Simulation summary

Br₆Cs₂InLi (Fm-3m), P = 1.5 GPa by PBEsol -> theoretical VBM–CBM gap 1.66 eV
Ga3AlAs4 (Pm), -1% biaxial strain in the (001) plane by HSE06@PBE -> theoretical VBM–CBM gap 1.49 eV; vs measured: Ga0.75Al0.25As (alloy, F-43m): band gap 1.81 eV (film, 300 K, direct, reflectivity)
Hf₃O₈Zr (Amm2) by r2SCAN -> theoretical VBM–CBM gap 4.98 eV
HgTe₃Zn₂ (P6₃mc) by PBE -> theoretical VBM–CBM gap 0.34 eV
NbSi₂Ti (Immm) by optB88-vdW -> theoretical VBM–CBM gap 0.00 eV
CdMg₂O₄Zn (P4/mmm), P4mm atomic arrangement with 57% mixed pairs by PBE0@PBE -> theoretical VBM–CBM gap 2.94 eV
ClP₂S₄Sc (P4/mmm) by PBEsol -> theoretical VBM–CBM gap 0.00 eV
Ga₂InP₃ (P3m1), under biaxial strain of -2.25% in the (0001) plane, other dimensions fixed by HSE06@PBE -> theoretical VBM–CBM gap 1.87 eV
GeLu₂Si (Pmn2₁) by PBEsol+D3(BJ) -> theoretical VBM–CBM gap 0.00 eV
CuNa₄O₃ (Cc) by PBEsol0 -> theoretical VBM–CBM gap 3.08 eV
CNTiV (P4/mmm), under uniaxial strain of +2% in the [001] direction by PW91 -> theoretical VBM–CBM gap 0.00 eV
zinc-blende CdTe (F-43m) by PBE0@PBE -> theoretical VBM–CBM gap 1.88 eV; vs measured: band gap 1.45 eV (cubic)
GaInS₃ (C2/m), under biaxial strain of +1% in the (001) plane, other dimensions fixed by r2SCAN -> theoretical VBM–CBM gap 1.14 eV; vs measured: unstrained GaInS3 (P61): band gap 2.73 eV (imaging spectroscopic ellipsometry)
alpha-HgS, (0001) plane strained biaxially by -3% by GW (G0W0@PBE) -> theoretical VBM–CBM gap 1.65 eV; vs measured: unstrained HgS (P3221): band gap 2.0 eV
S₂Sn, 2D sheet by PBEsol -> theoretical VBM–CBM gap 1.54 eV
Pb3Zr2TiO9 (Cm), +0.75% uniaxial strain along [001] by PBE -> theoretical VBM–CBM gap 2.91 eV
wurtzite AsIn by HSE06 -> theoretical VBM–CBM gap 0.51 eV; vs measured: AsIn (wurtzite, P63mc): band gap 0.44 eV (nanostructure, 300 K, polarized photocurrent spectroscopy)
Ge₃Si₅ (Cm), under uniaxial strain of +0.75% in the [100] direction by GFN1-xTB (tight binding) -> theoretical VBM–CBM gap 0.30 eV
Ge₂O₈SiSn (C2/c) by r2SCAN -> theoretical VBM–CBM gap 2.63 eV
Ag₂O₄PbSi (P-3m1), P = 4 GPa by HSE03 -> theoretical VBM–CBM gap 0.00 eV
F₂OTi (P4/mmm), P = 1.5 GPa by PBEsol -> theoretical VBM–CBM gap 2.04 eV; vs measured: F2OTi (cubic, Pm-3m) at ambient pressure: band gap 2.97 eV (powder, UV-Vis diffuse reflectance)
GeN₂OSi (P2₁), (100) plane strained biaxially by +1.5% by GW (G0W0@PBEsol) -> theoretical VBM–CBM gap 5.50 eV
AlNbO₆Sr₂ (P4/mmm) by PBEsol -> theoretical VBM–CBM gap 0.50 eV
tetragonal SrC2 (I4/mmm) by HSE06@PBE -> theoretical VBM–CBM gap 2.93 eV
CdMg₆O₈Zn (P2/m) by HSE06@PBE -> theoretical VBM–CBM gap 4.39 eV
Ga₂HgTe₄ (I-4) by WC -> theoretical VBM–CBM gap 0.74 eV
β-GaInO₃, (010) plane strained biaxially by +3% by HSE06@PBE -> theoretical VBM–CBM gap 3.05 eV; vs measured: unstrained GaInO3 (β-Ga2O3 type, C2/m): band gap 3.3 eV (approximate)
O₅SbTa (P2/m), (001) plane strained biaxially by +1.6% by PBE -> theoretical VBM–CBM gap 0.32 eV
GeO₄Zr (I-4m2), (110) plane strained biaxially by -1.5% by HSE06@PBE -> theoretical VBM–CBM gap 4.69 eV
GaIn₂P₃ (P3m1), +1.5% strain along [0001], no Poisson relaxation by GLLB-SC -> theoretical VBM–CBM gap 1.21 eV
Hf₂N₆Nb₃Zr (P3m1) by WC -> theoretical VBM–CBM gap 0.00 eV
MgAgAs-type GePtTi, (111) plane strained biaxially by -1% by LDA -> theoretical VBM–CBM gap 0.83 eV